Ge5HfN8 (I-4) | HSEsol | theoretical widest gap in the density of states around E_F 2.829 eV | theoretical gap between the highest occupied and lowest unoccupied levels 2.829 eV
LaOF (110) (F-43m), film 6.1 angstroms in thickness | SevenNet-0+D3(BJ) (machine-learned potential) | specific surface energy 0.96 J/m²
In2B2AlSb5 (C222_1) | PET-OMat-S (machine-learned potential) | mean atomic volume 27.2 Å^3/atom
gallium aluminum phosphide (GaAl2P3) (Imm2), (010) surface, film 17.4 angstroms in thickness | GLLB-SC | theoretical E_g 2.21 eV
TiNbO4 (Imm2) | PBEsol | cell length a 3.904 angstrom | b-axis length 6.094 angstrom | lattice parameter c 9.021 angstrom | crystallographic density D_x 3.169 g cm⁻³ | mean nearest-neighbour (NN) spacing 1.886 angstrom | shortest interatomic distance 1.829 angstrom
Co-Ni-Al compound CoNiAl2 (C2/m), Zn atom occupying a Ni lattice site, biaxial ε_∥ = +0.5% on (001), doping level 1/8 | PBEsol | density of states within about 0.4 eV of the Fermi energy 0.545 states/eV per atom | spin polarization ratio near the Fermi energy -0.21 % | maximum local spin moment 0.147 μB
Pb3SnSeTe3 (P4/mmm), Bi substituting for Pb (next to 1 Se and 5 Te), 1 in 12 | PW91 | theoretical gap between the highest occupied and lowest unoccupied levels 0.000 eV
B33 ZrNi (Cmcm), (001) surface, 8.1 Å film | r2SCAN | workfunction 3.92 eV
Zn2BVAs4 (I-4) | PBEsol | min. optical phonon freq. at Γ (imag. as negative) 53.78 cm⁻¹
indium telluride (In4Te3) (R-3m), neutral N at an interstitial site, 28-atom simulation cell | PBEsol | largest displacement of a host atom 0.805 angstrom
Ca2Y2CAs2 (11-20) (P-6m2), film 8.3 angstroms in thickness | PBEsol | workfunction 3.14 eV
GeCrTe3, Fe substituting for Cr in a sheet, 1 in 6 | PBEsol | theoretical widest gap in the density of states around E_F 0.269 eV | theoretical gap between the highest occupied and lowest unoccupied levels 0.269 eV
aluminum arsenide (AlAs) | PBEsol | mean atomic volume 22.9 Å^3/atom [lab value: volume = 22.67 Å³/atom (diffraction)]
BeCdHg2Zn4Se4Te4 (Fmm2) | PBEsol | energy relative to the composition-weighted average of CdHgZn2Se2Te2 and BeHgZn2Se2Te2 in their Pmm2 forms 3.611 meV per atom
barium iridium phosphide (BaIr2P2) (I4/mmm) | PET-OMAD-S (machine-learned potential) | ΔH_f -0.87 eV atom⁻¹
η2-AlCu (010), film 8.0 angstroms in thickness | r2SCAN | workfunction 4.75 eV